DFT results

crystal, space group, system, method, result, measured
trigonal GeSi2C2Sn, "P3m1, no. 156", -, PBEsol, cell length a 3.492 Å; lattice parameter c 17.60 Å, -
tetragonal Al4CuNiW2, "P4/mmm, no. 123", "Nb_{W} defect (next to 8 Al and 4 Cu), dopant: Nb, 12.5%", PBEsol, cell length a 3.820 Å; lattice parameter c 7.668 Å; ⟨d⟩ from the doped site to its 12 NNs 2.748 Å; volume change per atom 0.713 %, -
trigonal GaInAsSb, "P3m1, no. 156", "P_{As} defect, substitution level 1/9", LDA, cell length a 4.243 Å; lattice parameter c 7.078 Å; ⟨d⟩ from the doped site to its 4 NNs 2.491 Å; volume change per atom -0.578 %, -
rhombohedral HgPbS2, "R3m, no. 160", -, r2SCAN+rVV10, cell length a 4.064 Å; lattice parameter c 22.51 Å, -
tetragonal Al2NiRu, "P4/mmm, no. 123", -, PBEsol, cell length a 2.971 Å; lattice parameter c 5.676 Å, -
monoclinic Li3PSeS3, "Cm, no. 8", "Br_{Se} defect, substitution level 1/8", LDA, cell length a 7.917 Å; length of lattice vector b 7.788 Å; lattice parameter c 6.272 Å; ⟨d⟩ from the doped site to its 4 NNs 2.522 Å; volume change per atom 0.641 %, -
rhombohedral SiGe, "R3m, no. 160", "P_{Ge} defect (site 2 of 7), dopant: P, 4.76%", r2SCAN, cell length a 3.922 Å; lattice parameter c 66.90 Å; ⟨d⟩ from the doped site to its 4 NNs 2.361 Å; volume change per atom -0.664 %, -
La2WO6, R-3, -, PBE, cell length a 6.414 Å; lattice parameter c 15.58 Å; mass density 5.003 g/cm^3; avg. NN distance rNN 2.027 Å; smallest interatomic separation 1.940 Å, -
tetragonal Al4Sb3Bi, "P-4m2, no. 115", -, PBE, cell length a 4.440 Å; lattice parameter c 12.56 Å; mass density 4.574 g/cm^3; avg. NN distance rNN 2.713 Å; Sb–neighbour distance averaged over the 4 closest atoms 2.707 Å, -
Li3Al2GaO6, C2/m, -, r2SCAN, cell length a 4.911 Å; length of lattice vector b 8.507 Å; lattice parameter c 5.025 Å; mass density 4.024 g/cm^3; avg. NN distance rNN 1.961 Å; cell angle beta (conventional cell) 109.0 deg, -
BaAgAs, P63/mmc, -, r2SCAN, cell length a 4.626 Å; lattice parameter c 9.002 Å, "a = 4.613, c = 8.896 Å (diffraction)"
Ti2CN, Imm2, "O substituting for N, 12.5% O", PBE, cell length a 2.964 Å; length of lattice vector b 5.424 Å; lattice parameter c 5.140 Å; ⟨d⟩ from the doped site to its 6 NNs 2.232 Å; volume change per atom 0.085 %, -